LaGaO3 [Pm-3m]; r2SCAN; volume: 12 Å³/atom; vs measured: LaGaO3 (Pnma): volume = 11.78 Å³/atom (diffraction)
Hf$_{6}$CN$_{2}$ [P4$_{2}$/mnm]; r2SCAN; bulk modulus: 198 GPa
MnP-type WP [Pnma], interstitial He; r2SCAN; binding energy of one added He atom: -3.68 eV; volume that one added He atom takes up: 6.5 Å³; change of the cell's net moment with one He atom added: 0.00 μB
Ni$_{8}$P$_{3}$ [R$\bar{3}$c]; r2SCAN; shear modulus: 56 GPa; Young's modulus: 155 GPa
HfMgO$_{3}$ [R3c]; DD-RSH-CAM with spin-orbit coupling; calculated excess of the least direct gap over the band gap by DD-RSH-CAM: 0.00 eV
TiZr$_{6}$N$_{8}$ [Fm$\bar{3}$m]; r2SCAN; volume: 12 Å³/atom
Rh$_{3}$ThB [Pm$\bar{3}$m]; r2SCAN; net magnetic moment: 0.0 μB/atom
TiZrPb$_{2}$O$_{6}$ [I4mm]; HSE06 with spin-orbit coupling; spin splitting at the conduction edge in HSE06: 21 meV; linear coefficient of the conduction edge's spin splitting in HSE06: 0.45 eV Å; share of Rashba's pattern in the conduction edge's spins in HSE06: 100 %; share of the conduction edge's spins on one axis in HSE06: 50 %; overall share of the conduction edge's spins on one axis in HSE06: 50 %; valley splitting of the valence edge in HSE06: 0.000 meV
BeBaSiO$_{4}$ [P6$_{3}$], spin-restricted; r2SCAN; formation energy: -3.2 eV/atom
Sn$_{2}$Ti$_{6}$N [P$\bar{3}$m1]; r2SCAN; bulk modulus: 131 GPa
Sc4V23Ge24Sb [C2]; r2SCAN; bulk modulus: 135 GPa
Ni$_{5}$B$_{3}$ [I4/mcm], (101) face, spin-restricted; r2SCAN; surface energy: 2.3 J/m2
SnGa$_{4}$Sb$_{2}$Te [I$\bar{4}$]; HSE06+D3; calculated least direct gap: 0.87 eV; calculated band gap with spin-orbit coupling: 0.50 eV; density: 5.67 g/cm³; energy above competing phases: 31 meV/atom
Sc$_{6}$SiSe$_{5}$ [C2/m]; r2SCAN; bulk modulus: 83 GPa
CrSi$_{23}$O$_{48}$ [C2]; HSE06; calculated band gap: 4.2 eV
ZnY$_{4}$Si$_{3}$ [Pmm2]; r2SCAN; formation energy: -0.8 eV/atom